{"compound": "C1b MnPtSb", "method": "r2SCAN", "volume [Å³/atom]": 20.0, "expt.": "volume 19.86 Å³/atom (diffraction)"}
{"compound": "full-Heusler Co2FeAl", "method": "r2SCAN", "volume [Å³/atom]": 11.3}
{"compound": "La3SnO6", "space_group": "R-3", "method": "HSE06", "volume [Å³/atom]": 17.4}
{"compound": "LaAg2Bi2", "space_group": "P4/nmm", "method": "r2SCAN+rVV10", "volume [Å³/atom]": 27.2}
{"compound": "Rh7Pt2", "space_group": "P-31m", "method": "r2SCAN", "volume [Å³/atom]": 14.1}
{"compound": "Sc2SnSb", "space_group": "R-3m", "method": "r2SCAN", "volume [Å³/atom]": 25.5}
{"compound": "tetragonal AgInS2", "method": "HSE06", "volume [Å³/atom]": 24.8, "expt.": "volume 24.16 Å³/atom (diffraction)"}
{"compound": "Ga4GeS4", "space_group": "Pa-3", "method": "r2SCAN", "volume [Å³/atom]": 21.2}